Computed values

crystal, space group, observed, functional, bulk modulus K [GPa]
CaMg2CdN2I2, Cmm2, -, PET-OMat-S (machine-learned potential), 39
Ti2SiTe6, C2/m, -, PET-OMat-S (machine-learned potential), 19
La2B4O8BrCl, P1, -, MACE-MPA-0 (machine-learned potential), 62
MgTiO3, C2/m, "MgTiO3 (R-3): bulk modulus = 161 GPa (single crystal, high-pressure single-crystal X-ray diffraction)", PBE, 113
zincblende CdSe, F-43m, CdSe (P63mc): bulk modulus = 53 GPa, r²SCAN+D3(BJ), 54
Hf2Sn2S5Se2Te, P1, -, PET-MAD-S 1.6 (machine-learned potential), 40
ordered HgTe0.25Se0.75, P-43m, -, Stillinger-Weber (force field), 49
Mg3Zn2CdS3Se3, Cm, -, PET-MAD-S 1.6 (machine-learned potential), 56
TiGe2O6, C2, -, SevenNet-l3i5+D3(BJ) (machine-learned potential), 22
YB2C2, P4/mbm, bulk modulus = 116 GPa (polycrystal), PET-MAD-S 1.6 (machine-learned potential), 178
ordered TaAs0.5P0.5, P-6m2, -, PET-MAD-S 1.6 (machine-learned potential), 164
Sn3Ge5, P-43m, -, LDA, 59
HfZrN2, P-6m2, -, PBE, 254
Zn2In2Se3S, P4/mmm, -, PET-OMat-S (machine-learned potential), 61
Hg2Zn8SeS5Te4, R3m, -, Stillinger-Weber (force field), 90
MgZnBr3Cl, P-1, -, PET-OMat-S+D3(BJ) (machine-learned potential), 23